{"compound": "monoclinic thorium titanate (ThTi₂O₆)", "space_group": "C2/c", "system": "-0.5% uniaxial strain along [010]", "method": "r²SCAN", "computed minimum direct energy gap [eV]": 3.788}
{"compound": "tetragonal MgLa₂O₄", "space_group": "I4/mmm", "system": "-0.8% biaxial strain in the (001) plane", "method": "HSE06@PBE", "computed minimum direct energy gap [eV]": 4.314}
{"compound": "monoclinic ordered Ga₀.₅Al₁.₅O₃", "space_group": "Pm", "system": "+0.8% biaxial strain in the (001) plane", "experiment": "Ga0.5Al1.5O3 (alloy, R-3c): band gap = 7.88 eV (film, XPS energy-loss onset)", "method": "HSE06@PBE", "computed minimum direct energy gap [eV]": 4.972}
{"compound": "tetragonal lithium chloride (LiCl)", "space_group": "I4/mmm", "experiment": "LiCl (Fm-3m): band gap = 9.4 eV", "method": "B3LYP", "computed minimum direct energy gap [eV]": 7.583}
{"compound": "cubic dilithium oxide (Li₂O)", "space_group": "Pn3̄m", "method": "LDA+U", "computed minimum direct energy gap [eV]": 3.361}
{"compound": "orthorhombic AgTlTe", "space_group": "Pnma", "system": "-0.8% biaxial strain in the (001) plane", "method": "HSE06@PBE", "computed minimum direct energy gap [eV]": 1.190}
{"compound": "ordered W₀.₅Mo₀.₅S₁.₅Se₀.₅", "system": "2D form, +0.8% uniaxial strain in its plane, at right angles to a shortest lattice vector", "method": "GGA-PBEsol", "computed minimum direct energy gap [eV]": 1.772}
{"compound": "epsilon-indium(II) selenide", "system": "-0.8% biaxial strain in the (0001) plane", "experiment": "unstrained InSe (P-6m2): band gap = 1.31 eV (4 K, near-band-edge photoluminescence peak)", "method": "PBE+D3(BJ)", "computed minimum direct energy gap [eV]": 0.425}